{"formula": "MgAu2F12", "sg": "P-4m2", "case": "at 1.5 GPa", "xc": "PET-OMat-S+D3(BJ) (machine-learned potential)", "average volume per atom [Å^3/atom]": 14.8}
{"formula": "monoclinic iridium silicide (IrSi)", "sg": "P2₁/c", "xc": "r2SCAN", "average volume per atom [Å^3/atom]": 13.8, "expt.": "IrSi (Pnma): volume = 13.99 Å³/atom (diffraction)"}
{"formula": "tetragonal yttrium lutetium antimonide (YLuSb)", "sg": "P4/nmm", "xc": "PET-OMAD-S (machine-learned potential)", "average volume per atom [Å^3/atom]": 26.2}
{"formula": "rhombohedral Ga₂B₂P₃Sb", "sg": "R3m", "xc": "PBEsol", "average volume per atom [Å^3/atom]": 17.4}
{"formula": "tetragonal Co-Au-Al compound CoAu₆Al", "sg": "P4/mmm", "xc": "PBEsol", "remark": "not the ground state", "average volume per atom [Å^3/atom]": 16.0}
{"formula": "Ga6AlAsSb6", "sg": "R3m", "case": "at 4 GPa", "xc": "PET-OMAD-S (machine-learned potential)", "average volume per atom [Å^3/atom]": 25.9}
{"formula": "rhombohedral LiVC₂O₆", "sg": "R3̄", "xc": "HSE06", "average volume per atom [Å^3/atom]": 9.3}
{"formula": "MnSn2TaO8", "sg": "Immm", "xc": "r2SCAN", "average volume per atom [Å^3/atom]": 11.7}
{"formula": "Cu2AlInO4", "sg": "R-3m", "xc": "r2SCAN+D3(BJ)-ATM", "average volume per atom [Å^3/atom]": 11.7}
{"formula": "Ag2LaSbTe3S", "sg": "Pm", "xc": "rVV10", "average volume per atom [Å^3/atom]": 29.2}
{"formula": "trigonal Zr₃S₂Se₂Te₂", "sg": "P3̄m1", "case": "-1% isotropic strain within the (0001) plane", "xc": "rev-vdW-DF2", "average volume per atom [Å^3/atom]": 25.5}
{"formula": "rhombohedral CaSbO₃", "sg": "R3̄", "xc": "LDA", "average volume per atom [Å^3/atom]": 13.3}
{"formula": "orthorhombic Ca₂CdAsBi", "sg": "Cmc2₁", "xc": "MACE-MPA-0 (machine-learned potential)", "average volume per atom [Å^3/atom]": 28.4}
{"formula": "trigonal Cd₆Se₅Te", "sg": "P3̄m1", "xc": "PBEsol", "average volume per atom [Å^3/atom]": 23.1}
{"formula": "orthorhombic C₄H₁₁NO₂S", "sg": "Pmn2₁", "xc": "rVV10", "average volume per atom [Å^3/atom]": 8.5, "expt.": "volume = 8.89 Å³/atom (100 K, diffraction)"}
{"formula": "monoclinic Ta-Ag compound TaAg₅", "sg": "C2/m", "xc": "PET-OMat-S (machine-learned potential)", "average volume per atom [Å^3/atom]": 17.7}